Calculated properties

We ran optB88-vdW on BeZn2Te3 (Imm2) and found that its formation energy is -0.44 eV per atom.
We ran r²SCAN on BTaO₄ (I4₁/amd, No. 141) and found that its formation energy is -2.96 eV per atom.
We ran PBEsol on ordered ZnSe₀.₂Te₀.₈ (I4̄, No. 82) and found that its formation energy is -0.45 eV per atom.
We ran rev-vdW-DF2 on AsP₅ (Cm, No. 8) and found that its formation energy is 0.03 eV per atom.
We ran PET-OMat-S (machine-learned potential) on hexagonal SnNi₃ and found that its formation energy is -0.18 eV per atom. Measurements on it find a formation enthalpy of -93.8 kJ/mol.
We ran r²SCAN on ordered CuAlS₁.₅Te₀.₅ (C2, No. 5) and found that its formation energy is -0.81 eV per atom.
When NbTa₂N₃ (Amm2, No. 38) is calculated with optB86b-vdW, the formation energy is -1.35 eV per atom.
We ran r²SCAN on ordered Sc₀.₂₅Ga₀.₅Al₀.₂₅N (P3m1, No. 156) and found that its formation energy is -1.18 eV per atom.
We ran PBEsol on silver indium sulfide (Pmn2₁, No. 31) and found that its formation energy is -0.37 eV per atom.
When cobalt digermanide (I4/mcm, No. 140) is calculated with PBEsol, the formation energy is -0.21 eV per atom.
When BaRbAs (F4̄3m, No. 216) is calculated with HSE06 (remark: doubtful: it includes the strain energy of another functional's geometry), the formation energy is -0.82 eV per atom.
When scandium tantalate (C2/m, No. 12) is calculated with SevenNet-l3i5 (machine-learned potential), the formation energy is -3.19 eV per atom.
We ran r²SCAN on InK₅O₂S (P4/mmm, No. 123) and found that its formation energy is -1.12 eV per atom.
When MgCa₄Te₃S₂ (Imm2, No. 44) is calculated with r²SCAN, the formation energy is -1.89 eV per atom.
When ZnAu₃Y₄ (P4/mmm, No. 123) is calculated with r²SCAN, the formation energy is -0.81 eV per atom.
When Hf₃STe₂Se₃ (P1, No. 1) is calculated with rVV10, the formation energy is -1.16 eV per atom.
When MoSc₂N₄ (Fddd, No. 70) is calculated with MACE-MPA-0+D3(BJ) (machine-learned potential), the formation energy is -1.16 eV per atom.
We ran PET-OMat-S (machine-learned potential) on potassium cyanide (Cc, No. 9) and found that its formation energy is -0.36 eV per atom. Measurements on KCN (Fm-3m) find a formation enthalpy of -112 kJ/mol (298 K).
We ran PET-OMat-S (machine-learned potential) on MoW₂Ta₃ (P4/mmm, No. 123) and found that its formation energy is -0.12 eV per atom.
When AgAu2Al (Cm) is calculated with PET-OMAD-S (machine-learned potential), the formation energy is -0.23 eV per atom.
We ran PBEsol+D3(BJ) on LiSrO₂ (P4/mmm, No. 123) and found that its formation energy is -2.00 eV per atom.
We ran PBEsol on SrN₃Br (P2₁/m, No. 11) and found that its formation energy is -0.88 eV per atom.
We ran rMS-RPBEl on ordered Si₀.₂₅Ge₀.₇₅ (I4̄2d, No. 122) (remark: doubtful: it includes the strain energy of another functional's geometry) and found that its formation energy is 0.02 eV per atom.
When Ru₂ScSrGe₂ (P4mm, No. 99) is calculated with LAK, the formation energy is -0.56 eV per atom.